LiBi₆Zr₆S₁₉Cl₅ (Pmn2₁), without spin polarization by r2SCAN+rVV10 => theoretical band gap 1.49 eV
antiperovskite Mg₃SbN by HSE06 with spin-orbit coupling => theoretical band gap 1.27 eV [expt.: Mg3SbN (Pm-3m): smallest direct gap 1.3 eV (film, 295 K, optical absorption onset)]